Simulation summary

1. Ga2BiCl (#187): MACE-MPA-0 (machine-learned potential) (remark: doubtful: it includes the strain energy of another functional's geometry) formation enthalpy -0.25 eV atom⁻¹
2. vacancy-ordered double perovskite cesium hexachlorogermanate: DFT (PBE) volume per atom 33.0 Å³ per atom [measured: volume 29.56 Å³/atom (diffraction)]
3. platinum monobismuthide (PtBi) (#194), at the lattice parameters of PtSn: PET-OMAD-S (machine-learned potential) (remark: without LO-TO splitting) highest phonon wavenumber at q = 0 (without LO–TO splitting) 193 1/cm
4. PtHg3Se3Te (#123): DFT (r2SCAN) formation enthalpy 0.00 eV atom⁻¹
5. Mn6GaAgN2 (#225): DFT (r2SCAN) density of states within about 0.2 eV of the Fermi energy 0.585 states/eV per atom, DOS spin polarization near EF -31.70 %, maximum atom-resolved spin moment 3.058 Bohr magnetons
6. ordered Zr0.5Ti0.5Sn (#31), (010) biaxial strain, ε = -1.5%: DFT (r2SCAN) longest center-to-vertex distance in the Zr coordination polyhedron 3.260 Å, out-of-plane strain normal to (010) 2.045 %
7. InGa2BN4 (#6): DFT (PBE) average nearest-neighbor distance at the 4-coordinate In site 2.154 Å
8. In2CoSn (#156): DFT (PBE) magnetization M 0.19 Bohr magnetons per atom
9. ordered Hg0.5Mg0.5Se0.5Te0.5 (#25): PBE+D3 lowest zone-center optical phonon frequency (negative if imaginary) 22.86 1/cm
10. lanthanum lutetium oxide (LaLuO3) (#156), (0001) biaxial strain, ε = -1.6%: SCAN volume per atom 14.1 Å³ per atom
11. calcite-type iron carbonate, +1.6% (0001) biaxial strain, out-of-plane dimension fixed: DFT (PBEsol) nearest-neighbor distance averaged over all atoms 1.465 Å, shortest Fe–neighbor distance in the first coordination shell 2.141 Å, longest center-to-vertex distance in the Fe coordination polyhedron 2.141 Å
12. zirconium germanate (ZrGeO4) (#119): GW (G0W0 from PBE) calculated lowest direct bandgap 5.517 eV
13. ordered W0.75Mo0.25O3 (#107), +2.4% (001) biaxial strain, out-of-plane dimension fixed: DFT (PBEsol) nearest-neighbor distance averaged over all atoms 1.850 Å, shortest Mo–neighbor distance in the first coordination shell 1.741 Å, longest center-to-vertex distance in the Mo coordination polyhedron 1.935 Å
14. wurtzite AlAs (P63mc): DFT (LDA) elastic-constant Debye temperature TD 389.4 K [measured: AlAs (cubic, F-43m): Debye temperature 417 K (300 K)]
15. Ta4WTiC6 (#12), (100) biaxial strain, ε = +1.2%: DFT (LDA) calculated band gap Eg 0.00 eV
16. GeSi3C4 (Cm), +4.5% shear strain between [001] and [010]: GFN1-xTB (tight binding) strain energy 9.519 meV/atom, shear stress τ 5.869 GPa
17. hexagonal potassium antimonide, under 1 GPa pressure: DFT (PBE) electron effective mass m* 0.13 m₀
18. TiMoN2 (#187), +1.6% (0001) biaxial strain, out-of-plane dimension fixed: DFT (PBE) nearest-neighbor distance averaged over all atoms 2.174 Å, shortest Mo–neighbor distance in the first coordination shell 2.163 Å, longest center-to-vertex distance in the Mo coordination polyhedron 2.163 Å
19. ordered In0.5Ga0.25Al0.25Sb (#25), under uniaxial strain of +3% in the [010] direction, other dimensions fixed: DFT (r2SCAN) calculated band gap Eg 0.19 eV
20. Pd2As (#36), (001) biaxial strain, ε = -1.5%: DFT (r2SCAN) density of states within about 0.4 eV of the Fermi energy 0.351 states/eV per atom, strain energy 2.882 meV/atom, mean in-plane normal stress in the tension-positive convention -1.904 GPa
21. yttrium orthoaluminate (YAlO3) (#167): DFT (PBEsol) calculated band gap Eg 5.05 eV
22. ordered Ta1.5Nb0.5C (#6): DFT (r2SCAN) density ρ 13.13 g/cc, nearest-neighbor distance averaged over all atoms 2.190 Å
23. In3P2As (Cm): DFT (PBEsol) volume per atom 26.3 Å³ per atom
24. InGaS2, sheet: DFT (PBEsol) orientationally averaged effective hole mass (harmonic average) 4.031 m₀
25. Li2HfWS6 (#146): DFT (PBE) density ρ 4.808 g/cc, nearest-neighbor distance averaged over all atoms 2.385 Å, unit-cell edge length a 6.367 Å, unit-cell edge length c 16.78 Å, average nearest-neighbor distance at the 4-coordinate S site 2.542 Å
26. Al3P2As (#156): DFT (PBE) (remark: doubtful: it includes the strain energy of another functional's geometry) formation enthalpy -0.58 eV atom⁻¹
27. TiNiAl (#156): MACE-MPA-0 (machine-learned potential) formation enthalpy -0.24 eV atom⁻¹
28. C54 TiSi2 (Fddd), -2.4% uniaxial strain along [100]: PET-OMAD-S (machine-learned potential) volume per atom 13.5 Å³ per atom [measured: unstrained TiSi2 (Fddd): volume 14.14 Å³/atom (diffraction)]
29. FePd3Cu3Al (#115): EAM (force field) volume per atom 13.7 Å³ per atom
30. KAlTe2 (#140), +2% (001) biaxial strain, out-of-plane dimension fixed: PBE+D3(BJ) calculated band gap Eg 1.71 eV
31. Cd3SSe2 (#164), under 3 GPa pressure: DFT (PBEsol) (remark: doubtful) density of states within about 0.2 eV of the Fermi energy 0.155 states/eV per atom
32. TiPtSe2Te2 (#164), under 3 GPa pressure: rev-vdW-DF2 unit-cell edge length a 3.774 Å, unit-cell edge length c 11.04 Å, density ρ 8.004 g/cc, nearest-neighbor distance averaged over all atoms 2.631 Å, shortest Te–neighbor distance in the first coordination shell 2.653 Å, longest center-to-vertex distance in the Te coordination polyhedron 2.653 Å